Formula  Space group  System  Method  Remark  Average volume per atom [Å^3/atom]  lab value
rhombohedral KNbO3  R3m  +1% uniaxial strain along [1-100]  r²SCAN  doubtful: the cells may differ in a second way, such as a distortion that only some of them made, so their differences needn't come from the stated change  13.0  unstrained KNbO3 (P4mm): volume = 12.98 Å³/atom (diffraction)
TaNbCo6  P4/mmm  -  GGA-PBEsol  -  11.6  -